Computed values

When rock-salt NaBr (Fm-3m) (-1% uniaxial strain along [001]) is calculated with GW (G0W0 from LDA), the theoretical direct gap E_g,dir is 6.560 eV. Experimentally, unstrained NaBr (Fm-3m) has a band gap of 7.1 eV.
We ran DFT (PBE) on ZrMoSi2 (R-3m) (remark: doubtful: it includes the strain energy of another functional's geometry) and found that its formation energy from the elements is -0.3 eV per atom.